Calculated properties

CoNi₆Si₇ (P4/mmm, #123) | LDA (VWN) | mean density of states in a window of roughly ±0.4 eV centred on EF 0.391 states/eV per atom
CuNb₈ (I4/mmm, #139) | r²SCAN | bulk modulus B 175 GPa
MoN (Pnma, #62) | LDA (remark: doubtful: it includes the strain energy of another functional's geometry) | formation energy -0.82 eV atom⁻¹ [measured: MoN (phase not stated): formation enthalpy = -70 kJ/mol]
anatase-type SnO2 (I41/amd) | HSE06 | formation energy -1.67 eV atom⁻¹ [measured: SnO2 (rutile, P42/mnm): formation enthalpy = -138.8 kcal/mol]
Cd2Pb8Se3STe6 (Pm) | r²SCAN (remark: doubtful: the cells may differ in a second way, such as a distortion that only some of them made, so their differences needn't come from the stated change) | mass per unit volume 7.012 g/cm3 | mean NN distance 2.927 Å | cell parameter a 7.546 Å | b 4.375 Å | c-axis length 21.10 Å | cell angle beta (conventional cell) 97.29 deg
ordered TiIn₀.₅Al₀.₅ (P4/mmm, #123), -1.6% (100) biaxial strain | r²SCAN | V/N 17.1 Å³ per atom
MnCo3Ga2 (P-3m1), -1.2% uniaxial strain along [1-100] | r²SCAN | cell parameter a 3.996 Å | c-axis length 9.913 Å | mass per unit volume 8.915 g/cm3 | mean NN distance 2.428 Å | min. Co–1NN distance 2.412 Å | longest Co bond length in the first coordination shell 2.854 Å
Fe₂RuSr₃O₉ (P4/mmm, #123) | PBEsol | formation energy -2.05 eV atom⁻¹
Zn₅PbS₅Se (P3m1, #156), lattice parameters set to HgZn₅S₅Se values | RS-DDH | calculated minimum direct band gap 2.364 eV
ZnLu₂Si₂ (Immm, #71) | r²SCAN | mean density of states in a window of roughly ±0.2 eV centred on EF 0.543 states/eV per atom | Hill-averaged shear modulus GH 65.13 GPa | VRH Young's modulus 159.1 GPa | Voigt-Reuss-Hill Poisson ratio ν_VRH 0.222 | longitudinal sound velocity vl (polycrystalline) 4.671 km/s | transverse elastic wave velocity in the polycrystal 2.794 km/s
ordered In₀.₂₅Al₀.₇₅Sb₀.₇₅As₀.₂₅ (P3m1, #156) | PBEsol | V/N 28.9 Å³ per atom
Co3Cu (P-6m2) | PBEsol+DMFT | calculated electronic band gap 0.00 eV
ordered Pt₃In₀.₅Al₀.₂₅Ga₀.₂₅ (I4/mmm, #139) | SevenNet-l3i5 (machine-learned potential) | stiffness matrix element C44 63.29 GPa | Voigt-Reuss-Hill Poisson ratio ν_VRH 0.377 | longitudinal sound velocity vl (polycrystalline) 4.072 km/s | transverse elastic wave velocity in the polycrystal 1.811 km/s | elastic Debye temperature θD 241.8 K
Al₂GaIn₃As₆ (Cm, #8), +1.2% (001) biaxial strain | HSE06 | V/N 25.8 Å³ per atom
Zn₅MgO₆ (C222, #21), -0.8% (010) biaxial strain | r²SCAN | cell parameter a 4.520 Å | b 13.83 Å | c-axis length 4.532 Å | mass per unit volume 5.241 g/cm3 | mean NN distance 1.967 Å | min. O–1NN distance 1.958 Å
Zn₂AuBaGe (I4mm, #107) | MACE-MPA-0 (machine-learned potential) | Hill-averaged shear modulus GH 22.89 GPa | VRH Young's modulus 60.73 GPa | stiffness matrix element C11 90.48 GPa | stiffness matrix element C12 28.73 GPa | stiffness matrix element C13 52.07 GPa | stiffness matrix element C33 81.84 GPa
tetragonal TiZn₂O₄ | r²SCAN | formation energy -2.39 eV atom⁻¹ [measured: formation enthalpy = -1649.8 kJ/mol (tetragonal, 298 K)]
Al₃In₃As₄P₂ (Cm, #8), under 1 GPa | HSE06 | calculated electronic band gap 1.75 eV
AgLi₂F₃ (P-3m1, #164), under 3 GPa | HSE06 | ΔV/V0 -3.853 %
Sb₂S₂Se (Immm, #71) | PBE0 (remark: doubtful) | photon energy at which the absorption coefficient reaches 10 μm⁻¹ 1.301 eV | reflectance at 589 nm 47.55 % | refractive index at 589 nm 4.968 | extinction coefficient k at 589 nm 1.507 | refractive index at 193 nm 0.784 | extinction coefficient k at 193 nm 1.966
Cu₂Fe (Fmmm, #69), -0.75% (001) biaxial strain | MACE-MPA-0 (machine-learned potential) (remark: not the ground state) | V/N 11.9 Å³ per atom
PtTiZrHfS₈ (P2/m, #10) | r2SCAN+rVV10 | V/N 20.8 Å³ per atom
PdPtCo₂ (Pmmm, #47) | LDA | V/N 12.5 Å³ per atom
AlCo₈Nb₂Ta (R3m, #160), uniaxially strained by -0.5% along [0001] | PBEsol | V/N 11.9 Å³ per atom
InCaNaF₆ (P3, #143) | r²SCAN | V/N 11.6 Å³ per atom
Cu₄PtPd₃ (Im-3m, #229) | HSE06 | mean density of states in a window of roughly ±0.4 eV centred on EF 0.558 states/eV per atom
ordered TlAgSe₀.₅S₀.₅ (Pmma, #51) | r²SCAN | energy relative to the P4mm ordering 2.277 meV/atom
CaWO4 (I41/a), +2.25% shear strain between [110] and [001] | PBEsol | photon energy at which the absorption coefficient reaches 10 μm⁻¹ 4.426 eV | reflectance at 589 nm 15.08 % | refractive index at 589 nm 2.270 | extinction coefficient k at 589 nm 0.000 | refractive index at 193 nm 2.248 | extinction coefficient k at 193 nm 0.927 [measured: unstrained CaWO4 (scheelite, I41/a): refractive index = 1.92 (at 589 nm, mean index)]
ScAuAl (P-62m) | optPBE-vdW | mean density of states in a window of roughly ±0.2 eV centred on EF 0.348 states/eV per atom
W₂MoSe₃Te₃ (P3m1, #156), under 4 GPa | PBEsol+DMFT | calculated electronic band gap 0.00 eV
fluorite-type Al₂Pt (Fm-3m, #225), uniaxially strained by +2% along [111] | EAM (force field) | V/N 16.9 Å³ per atom [measured: unstrained Al2Pt (Fm-3m): volume = 17.20 Å³/atom (diffraction)]
Pb3Cd2S5 (R3m) | rev-vdW-DF2 | V/N 26.7 Å³ per atom